DFT results

We ran r2SCAN+rVV10 on C17H12MnNO4 (space group P-1) and found that its computed smallest direct gap is 2.42 eV. When Ag2CdMnBr6 (space group R3) is calculated with HSE06, the computed smallest direct gap is 2.79 eV. When InBaLiBr4 (space group P21/m) is calculated with r2SCAN+rVV10, the computed smallest direct gap is 3.33 eV. When LaCoF5 (space group C2/c) is calculated with HSE06, the computed smallest direct gap is 5.15 eV. When Cu3K2RbSb2 (space group R-3m) is calculated with HSE06, the computed smallest direct gap is 1.81 eV, the computed E_g^SOC is 1.80 eV and the computed SOC-corrected minimum direct gap is 1.80 eV. When MoMnSr2O6 (space group I4/m) is calculated with HSE06, the computed smallest direct gap is 1.51 eV. We ran HSE06 on TlNaO (space group Pmmn) and found that its computed smallest direct gap is 1.91 eV, its computed E_g^SOC is 0.95 eV and its computed SOC-corrected minimum direct gap is 1.85 eV. When TaCrO4 (alloy, P42/mnm) is measured, the band gap is 2.82 eV (UV-vis diffuse reflectance). We ran HSE06 on TaCrO4 (space group C2/m) and found that its computed smallest direct gap is 4.06 eV and its computed E_g^SOC is 4.06 eV. When U2BaN4 (space group Fd-3m) is calculated with HSE06, the computed smallest direct gap is 2.32 eV. We ran HSE06 on AlLaBa2Se5 (space group Cmc21) and found that its computed smallest direct gap is 2.44 eV and its computed E_g^SOC is 2.36 eV. When Li2FrAs (space group Pmmn) is calculated with HSE06, the computed smallest direct gap is 0.98 eV, the computed E_g^SOC is 0.96 eV and the computed SOC-corrected minimum direct gap is 0.96 eV. When ZnSrOS (space group Pnma) is calculated with HSE06, the computed smallest direct gap is 3.80 eV and the computed E_g^SOC is 3.79 eV. We ran r2SCAN+rVV10 on PuAgKCl5 (space group C2/c) and found that its computed smallest direct gap is 0.98 eV and its computed E_g^SOC is 0.83 eV. We ran HSE06 on CsSb2 (space group C2/m) and found that its computed smallest direct gap is 0.62 eV, its computed E_g^SOC is 0.32 eV and its computed SOC-corrected minimum direct gap is 0.56 eV. We ran r²SCAN on BiK5O5 (space group C2/c) and found that its computed smallest direct gap is 2.00 eV and its computed E_g^SOC is 2.02 eV. When TlRbGeO2S (space group P-1) is calculated with HSE06, the computed smallest direct gap is 3.23 eV, the computed E_g^SOC is 2.93 eV and the computed SOC-corrected minimum direct gap is 3.03 eV.